Crystal  Symmetry  Case  Theory  Remark  Electron affinity [eV]  experimental value
silicon(IV) oxide  -  (001)-cut slab, ~7 Å thick  PBE  -  4.5  -
monoclinic Al2GeSiO7(010)  Cm, no. 8  slab thickness = 3.9 Å  r2SCAN  -  4.2  -
monoclinic ZrSn2PtSe8  P2/m, no. 10  two-dimensional (2D) nanosheet, 2 layers thick  LDA  -  5.6  -
trigonal Hg2SSe(11-20)  P3m1, no. 156  slab thickness = 6.4 Å  PW91  -  4.2  -
W3S4Se2  Cm  sheet, 1 layer  PBE+D3(BJ)  doubtful  3.9  -
monoclinic Ga4SeS3  Cm, no. 8  two-dimensional (2D) nanosheet, 2 layers thick  PBE+D3(BJ)  doubtful  4.2  -
monoclinic indium(II) selenide  -  two-dimensional (2D) nanosheet, 3 layers thick  r2SCAN+rVV10  -  4.0  InSe (layered, R3m): electron affinity = 4.45 eV (few layers)
orthorhombic Ge2SeS  Pmc2_1, no. 26  two-dimensional (2D) nanosheet, 3 layers thick  rev-vdW-DF2  doubtful  3.7  -
Ga3PAs2  P3m1  (11-20) surface, 5.9 Å film  PBEsol  -  4.9  -
HfSSe  -  two-dimensional (2D) nanosheet  HSE06  -  4.9  -
rutile hafnium(IV) oxide(100)  P4_2/mnm, no. 136  slab thickness = 4.9 Å  HSE06@PBE  -  3.1  HfO2 (phase not stated): electron affinity = 2.7 eV
InGa2Al3Te6  -  two-dimensional (2D) nanosheet  PBEsol  doubtful  3.3  -
monoclinic wolframite scandium orthoniobate(001)  -  slab thickness = 10.1 Å  PBEsol  -  3.7  -
Ga2S3  R-3c  (11-20) surface, 6.2 Å film  r2SCAN+D3(BJ)  -  4.9  -
rhombohedral Mg2SSe(11-20)  R3m, no. 160  slab thickness = 8.3 Å  PBE  -  3.3  -
gallium(III) antimonide  -  (10-10)-cut slab, approximately 11 Å thick, with P on the outermost Sb sites  HSE06@PBE  -  4.3  -
monoclinic AlBN2(010)  Cm, no. 8  slab thickness = 5.3 Å  HSE06@PBE  -  2.7  -
monoclinic MgCdZn2S4(010)  Cm, no. 8  slab thickness = 9.8 Å  PBEsol  -  3.8  -
rhombohedral Ga4AlP2As3(11-20)  R3m, no. 160  slab thickness = 3.9 Å  optB88-vdW  -  3.8  -
rhombohedral BeTiCTe(11-20)  R3m, no. 160  slab thickness = 6.7 Å  PBEsol  doubtful: the cells may differ in a second way, such as a distortion that only some of them made, so their differences needn't come from the stated change  4.0  -
BeZnO2  P3m1  (11-20) surface, 5.9 Å film  HSE06  -  3.1  -
CuPt-ordered AlGaAs2(11-20)  -  slab thickness = 8.0 Å  HSE06@PBE  -  3.9  -
orthorhombic In3PSb2(010)  Imm2, no. 44  slab thickness = 13.4 Å  HSE06+D3(BJ)  -  3.9  -
monoclinic SnPt2S6  C2/m, no. 12  two-dimensional (2D) nanosheet, 2 layers thick  r2SCAN+D3(BJ)  -  4.8  -